## ZnO (F-43m), at 6 GPa
PBEsol results
m_h* (harmonic average over directions): 0.371 m_e
G_VRH: 33.38 GPa
isotropic Young's modulus in the Voigt–Reuss–Hill (VRH) scheme: 94.09 GPa
elastic stiffness constant C11: 193.1 GPa
elastic stiffness constant C12: 163.2 GPa
experiment: ZnO (P63mc) at ambient pressure: shear modulus 44.3 GPa, Young's modulus 123.5 GPa (polycrystal, 298 K); ZnO (wurtzite, P63mc) at ambient pressure: hole mass 0.59 m_e (single value)

## calcite (calcium carbonate), external pressure of 10 GPa
PBEsol results
m_h* (harmonic average over directions): 2.241 m_e

## ordered Ga₀.₇₅Al₀.₂₅Sb (R3m)
LDA results
remark: doubtful: the gap is so narrow that the bands may be inverted
m_h* (harmonic average over directions): 0.046 m_e

## anatase titanium dioxide
PBEsol results
m_h* (harmonic average over directions): 1.401 m_e
experiment: hole mass 0.8 m_e (anatase, 298 K)

## Li₂PdO₂ (Immm), -2.25% axial strain along [010] at fixed cross-section
LAK results
remark: doubtful
m_h* (harmonic average over directions): 1.542 m_e

## rock-salt MgSe (Fm-3m)
LDA results
m_h* (harmonic average over directions): 0.349 m_e

## BPSe₄ (I-4)
BLYP results
remark: doubtful
m_h* (harmonic average over directions): 0.487 m_e

## ordered Mg₀.₅Zn₀.₅O (R-3m)
PBEsol results
m_h* (harmonic average over directions): 1.063 m_e
G_VRH: 86.05 GPa
isotropic Young's modulus in the Voigt–Reuss–Hill (VRH) scheme: 221.5 GPa
elastic stiffness constant C11: 311.3 GPa
elastic stiffness constant C12: 110.5 GPa

## AlBPSb (P3m1), external pressure of 12 GPa
PBEsol+D3(BJ) results
m_h* (harmonic average over directions): 0.311 m_e

## zinc-blende InP (F-43m), -1.5% biaxial strain in the (001) plane
LDA results
m_h* (harmonic average over directions): 0.093 m_e
experiment: unstrained InP (F-43m): hole mass 0.6 m_e (298 K, density-of-states)

## HgZn2S3 (P3m1)
PBEsol results
m_h* (harmonic average over directions): 0.278 m_e
G_VRH: 25.71 GPa
isotropic Young's modulus in the Voigt–Reuss–Hill (VRH) scheme: 68.74 GPa
elastic stiffness constant C11: 105.7 GPa
elastic stiffness constant C12: 48.95 GPa

## Ba₃Al₃SiGe₂H₃ (R3)
r²SCAN+D3(BJ) results
m_h* (harmonic average over directions): 0.737 m_e

## ordered In₀.₂₅Ga₀.₅Al₀.₂₅As (P-4m2), in the unit cell of InGa₂AlP₄
LDA results
m_h* (harmonic average over directions): 0.152 m_e

## wurtzite zinc sulfide, -3% biaxial (11-20) strain at constant perpendicular cell length
r²SCAN results
m_h* (harmonic average over directions): 0.458 m_e
experiment: unstrained ZnS (P63mc): hole mass 0.49 m_e (in the basal plane, top)

## ordered Li₂Se₀.₅S₀.₅ (R-3m), 1/1 SL
PBE results
m_h* (harmonic average over directions): 0.644 m_e
G_VRH: 29.15 GPa
isotropic Young's modulus in the Voigt–Reuss–Hill (VRH) scheme: 69.25 GPa
Hill-averaged Poisson ratio: 0.188
longitudinal wave velocity of the polycrystalline aggregate: 5.750 km/s
polycrystalline transverse sound velocity: 3.565 km/s

## Mg3PbSe4 (P-43m)
LDA results
m_h* (harmonic average over directions): 0.663 m_e